Ga8Se7S (P1) by HSE06@PBE => theoretical widest gap near the Fermi level 1.594 eV, theoretical gap between filled and empty levels 1.594 eV
GeSiO4 (C2) by DFT-PBE => volume 16.1 Å³/atom
In2AlP2As (P3m1), (11-20) surface, 6.2 Å film by DFT-PBE => surface energy 0.65 J/m2
Sn2Mn (I4/mcm) by DFT-PBE => lattice constant a 6.620 Å, lattice constant c 5.401 Å; vs measured: a = 6.659, c = 5.447 Å (C16)
CdCl2 (R-3m), sheet, 3 layers by HSE06@PBE => theoretical smallest direct gap 5.008 eV; vs measured: bulk CdCl2 (R-3m): band gap = 6.4 eV (single crystal, near-normal-incidence reflectance)
Pb10S8TeSe (P-1) by PET-OMat-S (machine-learned potential) => formation energy -0.53 eV/atom
Ge2N2O (Cc), (010) surface, 5.4 Å film by DFT-PBE => electron affinity 4.45 eV
Sb2Te3 (R-3m), freestanding sheet, 1-layer slab by rSCAN => electron affinity 4.10 eV
TiSnSrBaO6 (Pmmm) by MACE-MPA-0 (machine-learned potential) => bulk modulus 149 GPa
SnNiSb2 (R3m) by SevenNet-0 (machine-learned potential) => shear modulus (Hill average) 6.19 GPa, Young's modulus (Hill average) 17.84 GPa, elastic constant C11 62.39 GPa, elastic constant C12 45.37 GPa, elastic constant C13 42.73 GPa, elastic constant C33 62.32 GPa
Mo3WS6Se2 (Pmm2), Bi-on-Se substitution, 1/4 substitution by DFT-PBE (remark: doubtful: it includes the strain energy of another functional's geometry) => substitution energy 2.13 eV
LaAgO2 (R-3m), (11-20) surface, 3.8 Å film by HSE06@PBE => theoretical smallest direct gap 4.187 eV